First-principles data

Compound & Symmetry & Method & Volume [Å³/atom] & expt. \\
\hline
ordered InAs$_{0.5}$Sb$_{0.5}$ & #12 & DFT (r2SCAN) & 26 & - \\
UOS & #129 & DFT (PBEsol) & 15 & volume = 16.43 Å³/atom (100 K, diffraction) \\